Calculated properties

Measurements on Co (P63/mmc) find an ordered moment of 1.71 μB (powder, for Co). Calculations on hcp Co with optB88-vdW//rev-vdW-DF2 (remark: only collinear orders in a small cell were searched) yield a net magnetic moment per formula unit of 1.57 μB and a largest atomic moment of 1.57 μB.
With PBE0-D3(BJ), we obtain for gaseous SiH3OCH3 a C-H distance of 1.09 Å, a C-O distance of 1.41 Å, a Si-O distance of 1.64 Å, a shortest Si-H distance of 1.480 Å and a longest Si-H distance of 1.49 Å.
With DD-RSH-CAM, we obtain for substitutional As on the Ge site (As_Ge) in cristobalite-like GeSe₂ in I-42d, tetragonal (remark: a charge may not be stable; this method missed its lab check) a transition level above valence band (+1/0) of 1.45 eV, a transition level below conduction band (+1/0) of 1.43 eV, a transition level above valence band (0/-1) of 1.48 eV and a transition level below conduction band (0/-1) of 1.39 eV.
With r²SCAN on r²SCAN+rVV10 geometries, we obtain for one Xe atom in carbon-doped oxide (SiCOH) with one CH3 for every three Si (amorphous Si₃₀C₁₀O₅₅H₃₀ model) (bottleneck of one cell, d(center–nearest atom) = 0.87 Å in the unperturbed host, guest–host d_min = 2.77 Å for Xe···H) (remark: not checked against measurements; the glass is a bond-switching model) a barrier to permeation (highest point of the easiest path through the glass, relative to the free gas) of 1.22 eV and a barrier to diffusion (highest point of the easiest path through the glass, relative to the lowest site) of 1.33 eV.
With HSE06 on r²SCAN+rVV10 geometries, we obtain for layered hexagonal GaN co-doped with 2.08 cat% Li and 4.17 cat% Zr, held flat (stress-free, Ga₄₅Zr₂LiN₄₈ SQS supercell, one configuration) (remark: not checked against measurements) a highest filled level relative to the wurtzite phase's (aligned at the anions) of 0.18 eV and a lowest empty level relative to the wurtzite phase's (aligned at the anions) of -0.01 eV.
Calculations on the Mg–C complex (Mg_Hf–C_O) in HfO₂ in Pca2₁, orthorhombic (most stable geometry for each charge state) with r²SCAN (remark: the supercell may bias an open shell's anisotropy; not checked against measurements) yield a slope of the formation energy with tensile biaxial strain in the (001) plane (charge +1, Fermi level at the valence band top) of -31 meV/% and a slope of the formation energy with tensile strain under uniaxial stress along [100] (charge +1, Fermi level at the valence band top) of 33 meV/%.
Calculations on substitutional Ca on the Al site (Ca_Al) in alpha-Al₂O₃ in R-3c, rhombohedral (spin-polarized, total moment 1 μB at charge state 0 and 0 μB at charge state -1) with HSE06 + one-dimensional multiphonon theory (remark: from an extrapolated curve; near or past the s-wave limit, so it only shows fast capture; such values missed their lab check badly, and real capture can be far faster) yield a direct multiphonon capture cross-section at 300 K (hole capture at charge -1) of 1.3e-13 cm², a direct multiphonon capture cross-section at 150 K (hole capture at charge -1) of 2.7e-13 cm², a direct multiphonon capture cross-section at 450 K (hole capture at charge -1) of 8.1e-14 cm², a direct multiphonon capture coefficient at 300 K (hole capture at charge -1) of 1e-06 cm³/s and an activation energy of the capture cross-section near 300 K (hole capture at charge -1) of -0.03 eV.
Calculations on the oxidation of the Si-Ge bond in the SiGe cluster model SiH₂(GeH₃)-GeH₃ by aqueous peracetic acid (3 additional explicit water molecules, 1 M etchant, stepwise oxidation, alternative to the lowest pathway found) with r²SCAN-D4/SMD//B3LYP-D4 (remark: this method missed its lab check; ωB97M-V's barriers for Ge and SiGe are far above those from measured etch rates) yield a Gibbs energy barrier at 25 °C (largest rise from the reactants or any minimum reached first) of 80.6 kJ/mol.